{"formula": "rhombohedral Al4Zr2C5", "sg": "R-3m", "case": "(10-10) plane strained biaxially by +1.5%", "xc": "PBEsol", "average volume per atom [Å³/atom]": 12.2, "measured": "unstrained Al4Zr2C5 (R3m): volume 11.86 Å³/atom (diffraction)"}
{"formula": "monoclinic V10Ru", "sg": "C2/m", "case": "(001) plane strained biaxially by -1%", "xc": "HSE06", "average volume per atom [Å³/atom]": 12.9}
{"formula": "orthorhombic MoReS2Te2", "sg": "Imm2", "case": "(001) plane strained biaxially by +1.6%", "xc": "r2SCAN", "DOS near E_F (about ±0.4 eV) [states/eV per atom]": 0.422, "E_strained − E_unstrained [meV atom⁻¹]": 3.010, "mean biaxial stress (tension positive) [GPa]": 1.132}
{"formula": "monoclinic Co4NiPt4Cu", "sg": "Cm", "xc": "HSE12s", "DOS near E_F (about ±0.2 eV) [states/eV per atom]": 0.319, "spin polarization ratio near the Fermi energy [%]": -20.81, "largest atomic spin magnetic moment [μ_B]": 2.509}
{"formula": "orthorhombic La2NiPdZn", "sg": "Imm2", "xc": "HSE06", "average volume per atom [Å³/atom]": 21.9}
{"formula": "monoclinic PbCrF4", "sg": "C2/m", "xc": "PBEsol", "CBM effective mass [m0]": 0.58}
{"formula": "tetragonal MnAl (manganese aluminum)", "sg": "P4/mmm", "case": "ε_[001] = -2.25%, uniaxial", "xc": "MACE-MPA-0 (machine-learned potential)", "average volume per atom [Å³/atom]": 13.3}
{"formula": "Mn2Fe3Pt3", "sg": "R-3m", "xc": "PBEsol", "remark": "not the ground state", "density [g/cc]": 13.28, "average nearest-neighbor distance [Å]": 2.600, "a-axis lattice constant [Å]": 2.708, "unit-cell parameter c [Å]": 50.92, "avg. NN distance at the Pt site (12 neighbors) [Å]": 2.687}